Simulation summary

Formula; Space group; System; Functional; Result; measured
NiCo2Si6; P-3m1; -; DFT (PBEsol); "unit cell dimension a 3.759 Å; cell length c 9.268 Å"; -
SiGe; P3m1; -; DFT (LDA); "unit cell dimension a 3.899 Å; cell length c 19.09 Å"; -
hexagonal LaCl3; P63/m; -; DFT (PBEsol); "unit cell dimension a 7.437 Å; cell length c 4.316 Å; calculated density 3.941 g/cc; mean distance to the closest neighbouring atom 2.917 Å; mean nearest-neighbour (NN) distance of chlorine for a coordination number of 3 2.923 Å"; a = 7.48, c = 4.36 Å (hexagonal), density = 3.79 g/cm³ (hexagonal)
Ge5C; P-62m; As substituting for C, 16.7% As; DFT (PBE); "unit cell dimension a 6.687 Å; cell length c 6.228 Å; average distance from the dopant site to its nearest neighbor 2.015 Å; relative variation of the volume per atom 4.478 %"; -
chalcopyrite-type ZnSnP₂; -; -; DFT (r2SCAN); "unit cell dimension a 5.652 Å; cell length c 11.31 Å"; a = 5.65, c = 11.3 Å
yttrium scandium nitride (Y₂Sc₃N₅); I4/mmm; -; DFT (PBEsol); "unit cell dimension a 3.294 Å; cell length c 23.09 Å"; -
Ti2Mo3; C2/m; -; DFT (PBEsol); "unit cell dimension a 12.77 Å; cell parameter along the b axis 4.416 Å; cell length c 2.762 Å; calculated density 8.249 g/cc; mean distance to the closest neighbouring atom 2.670 Å; lattice parameter β (conventional cell) 97.42 deg"; -
FeB-type YPt; Pnma; -; DFT (PBEsol); "unit cell dimension a 6.939 Å; cell parameter along the b axis 4.476 Å; cell length c 5.500 Å; calculated density 11.04 g/cc; mean distance to the closest neighbouring atom 2.851 Å; minimum atomic pair distance r_min 2.851 Å"; -
Cd₂Zn₂S₃Se; P3m1; -; DFT (PBEsol); "unit cell dimension a 3.972 Å; cell length c 13.22 Å"; -
tantalum carbide (TaC); -; film with its surfaces parallel to the (110) planes, film thickness ~8 Å; DFT (r2SCAN); "unit cell dimension a 3.403 Å; cell parameter along the b axis 4.812 Å; mean distance to the closest neighbouring atom 2.035 Å; thickness between the outermost atoms 6.897 Å"; -
MgZn2O3; P3m1; Ni substituting for Zn (site 1 of 2), 25% Ni; DFT (LDA); "unit cell dimension a 3.176 Å; cell length c 7.738 Å; avg. dopant–NN distance (4 neighbors) 1.921 Å; relative variation of the volume per atom -1.561 %"; -
iron phosphide (Fe₂P); P-62m; Ni-on-Fe substitution (NiFe) (15-fold site), Ni doping level: 16.7%; DFT (PBEsol); "unit cell dimension a 5.729 Å; cell length c 3.387 Å; avg. dopant–NN distance (15 neighbors) 2.654 Å; relative variation of the volume per atom -0.041 %"; -
tetragonal BaTiO3; P4mm; -; DFT (PBE); "unit cell dimension a 3.991 Å; cell length c 4.181 Å"; a = 3.994, c = 4.038 Å (tetragonal, powder, X-ray diffraction)
titanium molybdenum selenide (TiMoSe₄); P-6m2; In-on-Mo substitution (InMo), 1/4 substitution; PBE+D3(BJ); "unit cell dimension a 3.438 Å; cell length c 12.34 Å; avg. dopant–NN distance (6 neighbors) 2.710 Å; relative variation of the volume per atom 3.751 %"; -
Ge₃Si₅; R3m; C-on-Ge substitution (CGe) (site 3 of 3), 1/12 substitution; DFT (PBEsol); "unit cell dimension a 3.860 Å; cell length c 37.68 Å; avg. dopant–NN distance (4 neighbors) 2.037 Å; relative variation of the volume per atom -4.005 %"; -
strontium iodide (SrI₂); Pnma; S-on-I substitution (SI) (3-fold site), 1/16 substitution; DFT (PBE); "unit cell dimension a 12.61 Å; cell parameter along the b axis 4.982 Å; cell length c 8.490 Å; avg. dopant–NN distance (3 neighbors) 3.009 Å; relative variation of the volume per atom -1.011 %"; -
SnSi₂O₆; C2; -; DFT (PBE); "unit cell dimension a 9.352 Å; cell parameter along the b axis 4.962 Å; cell length c 5.763 Å; calculated density 3.364 g/cc; mean distance to the closest neighbouring atom 1.676 Å; mean nearest-neighbour (NN) distance of tin for a coordination number of 4 1.947 Å"; -
NbMo₂CN₂; P3m1; P-on-C substitution (PC), 1/4 substitution; DFT (PBE); "unit cell dimension a 2.954 Å; cell length c 8.666 Å; avg. dopant–NN distance (6 neighbors) 2.338 Å; relative variation of the volume per atom 3.500 %"; -
rhombohedral Sb; -; substitutional As atom (AsSb), As doping level: 1.85%; DFT (LDA); "unit cell dimension a 4.299 Å; cell length c 10.91 Å; avg. dopant–NN distance (6 neighbors) 3.008 Å; relative variation of the volume per atom -0.906 %"; -
Ba2SrZr3O9; P4/mmm; La substituting for Ba, 1 in 4; DFT (PBE); "unit cell dimension a 4.205 Å; cell length c 12.64 Å; avg. dopant–NN distance (12 neighbors) 2.931 Å; relative variation of the volume per atom -0.062 %"; -
CoNi2Al3; P-3m1; Au substituting for Ni, 8.33% Au; DFT (PBEsol); "unit cell dimension a 4.055 Å; cell length c 4.980 Å; avg. dopant–NN distance (8 neighbors) 2.591 Å; relative variation of the volume per atom 1.974 %"; -
Ti₂GeSi₃; P2; Nb-on-Ti substitution (NbTi) (next to 2 Ge and 8 Si), Nb doping level: 25%; DFT (PBEsol); "unit cell dimension a 4.837 Å; cell parameter along the b axis 8.299 Å; cell length c 4.921 Å; avg. dopant–NN distance (10 neighbors) 2.707 Å; relative variation of the volume per atom 0.987 %"; -
half-Heusler HfNiSn; F-43m; In substituting for Sn, 1 in 8; DFT (r2SCAN); "unit cell dimension a 6.076 Å; avg. dopant–NN distance (4 neighbors) 2.653 Å; relative variation of the volume per atom 0.333 %"; -
marcasite-type RuSb₂; -; -; DFT (PBE); "unit cell dimension a 6.018 Å; cell parameter along the b axis 6.744 Å; cell length c 3.223 Å; calculated density 8.748 g/cc; mean distance to the closest neighbouring atom 2.649 Å; minimum atomic pair distance r_min 2.649 Å"; a = 5.951, b = 6.674, c = 3.179 Å (X-ray diffraction, on the paper's own axes), density = 9.063 g/cm³ (loellingite, 298 K)
magnesium zinc oxide (MgZnO₂); Pmn2₁; biaxially strained by +2% in the (001) plane, i.e. {0001} in hexagonal notation; DFT (PBEsol); "unit cell dimension a 3.334 Å; cell parameter along the b axis 5.719 Å; cell length c 5.047 Å"; -
NbSnS₂Se₂; P3m1; N-on-S substitution (NS) (next to 3 Nb), 1/8 substitution; PBE+D3(BJ); "unit cell dimension a 3.572 Å; cell length c 11.78 Å; avg. dopant–NN distance (3 neighbors) 2.025 Å; relative variation of the volume per atom -0.023 %"; -
C14 CaMg₂; -; -; DFT (PBEsol); "unit cell dimension a 6.229 Å; cell length c 9.863 Å; calculated density 1.778 g/cc; mean distance to the closest neighbouring atom 3.226 Å; mean nearest-neighbour (NN) distance of calcium for a coordination number of 16 3.653 Å"; a = 6.23 Å (hP12)
PdTeSe; C2/m; -; DFT (PBE); "unit cell dimension a 12.00 Å; cell parameter along the b axis 3.953 Å; cell length c 6.862 Å; calculated density 7.606 g/cc; mean distance to the closest neighbouring atom 2.609 Å; lattice parameter β (conventional cell) 122.9 deg"; -
hafnium carbide (Hf₈C₅); R-3m; Ti-on-Hf substitution (TiHf) (3-fold site), 1/16 substitution; DFT (PBE); "unit cell dimension a 6.548 Å; cell length c 15.99 Å; avg. dopant–NN distance (3 neighbors) 2.171 Å; relative variation of the volume per atom -0.892 %"; -
corundum-type Tl₂O₃; -; -; DFT (PBE); "unit cell dimension a 5.857 Å; cell length c 15.22 Å"; -
low quartz (SiO₂); -; -; DFT (PBEsol); "unit cell dimension a 4.958 Å; cell length c 5.453 Å; calculated density 2.578 g/cc; mean distance to the closest neighbouring atom 1.621 Å; minimum atomic pair distance r_min 1.621 Å"; a = 4.91, c = 5.4 Å (low quartz (trigonal), low-temperature form, called beta in source), density = 2.65 g/cm³ (α-quartz (low quartz))
CrF3; R-3c; -; DFT (r2SCAN); "unit cell dimension a 4.894 Å; cell length c 13.30 Å"; a = 4.989, c = 13.219 Å (VF3 type)